Simulation summary

Co₅NiPt₆ (space group Immm)
functional: r²SCAN
average volume per atom: 13.4 Å^3/atom

TlCrMoF6 (space group C2/c)
functional: r2SCAN+U
average volume per atom: 18.1 Å^3/atom

LiMg₂N₄Tc (space group Pmn2₁)
functional: r²SCAN
average volume per atom: 12.5 Å^3/atom

Hf2RhZn (space group P4/mmm)
functional: r²SCAN
average volume per atom: 17.5 Å^3/atom

CaMnCmTiO₆ (space group Pc)
functional: r2SCAN+U
average volume per atom: 11.5 Å^3/atom

AgPd₃Sc₄ (space group P4/mmm)
functional: r²SCAN
average volume per atom: 18.4 Å^3/atom

Mg5Au4 (space group P63/mcm)
functional: r²SCAN
average volume per atom: 18.2 Å^3/atom

C₂₀H₂₀F₆PS₁₂ (space group P1)
functional: r2SCAN+rVV10
average volume per atom: 11.9 Å^3/atom

Zn3(BO3)2 (space group P-1)
functional: r²SCAN
average volume per atom: 11.3 Å^3/atom
measured: Zn3(BO3)2 (Cc): volume = 11.16 Å³/atom (diffraction)

Cs₂O₁₂PuU₃ (space group R3̄m)
functional: r2SCAN+U
average volume per atom: 19.7 Å^3/atom

Cl₈MnNa₃Tl₃ (space group R3̄m)
functional: r2SCAN+U+rVV10
average volume per atom: 27.2 Å^3/atom

As₂BaCoMn (space group I4̄m2)
functional: r²SCAN
average volume per atom: 22.0 Å^3/atom